| Crystal | Space group | Case | Functional | Remark | Result | expt. |
|---|---|---|---|---|---|---|
| Pt2CuGa | P4/mmm | - | LDA | - | density of states within about 0.2 eV of the Fermi energy 0.190 states/eV per atom; Fermi velocity averaged over the Fermi surface 5.251 10⁵ m/s | - |
| MgCdGe2As4 | I-4 | under uniaxial strain of +2% in the [100] direction, other dimensions fixed | PBE0 | - | calculated band-gap energy 1.5 eV | - |
| NiSi | Pmmn | - | PET-OMAD-S (machine-learned potential) | - | Hill shear modulus 68.22 GPa; VRH Young's modulus 181.7 GPa; Poisson's ratio νH in the Hill approximation 0.332; polycrystalline longitudinal elastic wave velocity vl 6.520 km/s; speed of sound (shear waves, polycrystal) 3.272 km/s; elastic-constant Debye temperature TD 486.8 K | NiSi (Pnma): Young's modulus 132 GPa (average for polycrystalline thin film), Debye temperature 497 K (single crystal, calorimetric, T^3 term of the low-temperature specific heat) |
| NaScPb2O6 | R3 | - | r²SCAN | - | lowest ω_opt(Γ) (< 0 if imaginary) 124.0 1/cm; ⟨ε∞⟩ 5.620; static refractive index n(0) averaged over directions 2.371 | - |
| Na2YSbSe4 | P2/m | - | GGA-PBEsol | - | formation energy from the elements -1.2 eV/atom | - |
| YInGa2N4 | I-4 | -1.2% biaxial strain in the (001) plane | r²SCAN | - | lowest ω_opt(Γ) (< 0 if imaginary) 149.6 1/cm; ⟨ε∞⟩ 6.319; static refractive index n(0) averaged over directions 2.514 | - |
| TaNbWMo | I4/mmm | - | HSE | - | density of states within about 0.2 eV of the Fermi energy 0.589 states/eV per atom | - |
| ZnGa2SeSTe2 | P1 | -2% (100) biaxial strain | r²SCAN | - | lowest ω_opt(Γ) (< 0 if imaginary) 70.22 1/cm; ⟨ε∞⟩ 7.724; static refractive index n(0) averaged over directions 2.779 | - |
| ZnN6 | C2 | - | LDA | - | directional harmonic mean hole mass ⟨1/mh*⟩⁻¹ 1.758 m0 | - |
| LaAu4Ag2 | I4/mmm | - | GGA-PBEsol | - | bulk modulus B 119 GPa | - |
| Se | P3221 | - | HSE06+D3(BJ) | - | calculated band-gap energy 2.0 eV | Se (hexagonal, P3121): band gap 1.74 eV (300 K) |
| YHOSe | P2_1/m | - | r²SCAN | - | mean atomic volume 17 Å^3/atom | - |
| Ag3Pd | I4/mmm | in the Ag3Cu lattice | r²SCAN | without LO-TO splitting | highest optical phonon frequency at Γ 199 1/cm | - |
| ordered Mg0.4Zn0.6S | R3m | +1.12% [1-100]/[11-20] shear strain | HSE | - | calculated smallest valence-to-conduction band gap at the same k-point 3.482 eV; E_strain 0.230 meV atom⁻¹; shear stress τ 0.312 GPa | - |
| Hf2SnSb3 | P-4m2 | - | GGA-PBEsol | - | density of states within about 0.2 eV of the Fermi energy 0.348 states/eV per atom; Hill shear modulus 49.06 GPa; VRH Young's modulus 125.9 GPa; elastic constant C11 147.5 GPa; elastic constant C12 91.27 GPa; elastic constant C13 48.47 GPa | - |
| In3P2As | Cm | - | PET-MAD-S 1.6+D3(BJ) (machine-learned potential) | - | bulk modulus B 64 GPa | - |